Simulation summary

With SevenNet-0 (machine-learned potential), we obtain for InLu<sub>3</sub>O<sub>6</sub> (No. 6) (remark: without LO-TO splitting) a maximum zone-center phonon frequency (no LO-TO splitting) of 614 1/cm.
Calculations on TiPt3Al8 (C222) with EAM (force field) (remark: doubtful: it relaxed to a cell whose proportions differ from the given one's by over 8%; without LO-TO splitting) yield a maximum zone-center phonon frequency (no LO-TO splitting) of 309 1/cm.
With GGA-PBEsol, we obtain for TiSiC2 (P3m1) (remark: without LO-TO splitting) a maximum zone-center phonon frequency (no LO-TO splitting) of 721 1/cm.
With MACE-MPA-0+D3(BJ) (machine-learned potential), we obtain for Y<sub>2</sub>GeSiO<sub>7</sub> (No. 8) (remark: without LO-TO splitting) a maximum zone-center phonon frequency (no LO-TO splitting) of 969 1/cm.
Calculations on HfSc<sub>3</sub>N<sub>4</sub> (No. 221) with GGA-PBEsol (remark: without LO-TO splitting) yield a maximum zone-center phonon frequency (no LO-TO splitting) of 539 1/cm.
With GGA-PBE, we obtain for Ga<sub>2</sub>AlPAs<sub>2</sub> (No. 6) (remark: without LO-TO splitting) a maximum zone-center phonon frequency (no LO-TO splitting) of 401 1/cm.
With GGA-PBE, we obtain for Rb<sub>2</sub>S<sub>3</sub> (No. 36) (on the lattice of Cs2S3) (remark: without LO-TO splitting) a maximum zone-center phonon frequency (no LO-TO splitting) of 446 1/cm.
With GGA-PBE, we obtain for ZrTiO<sub>4</sub> (No. 119) (+1.6% biaxial strain in the (001) plane) (remark: without LO-TO splitting) a maximum zone-center phonon frequency (no LO-TO splitting) of 601 1/cm. In experiments on unstrained ZrTiO4 (zirconium titanate, Zr/Ti disordered, Pbcn), the highest zone-centre phonon is 790 cm⁻¹ (powder, Raman spectroscopy).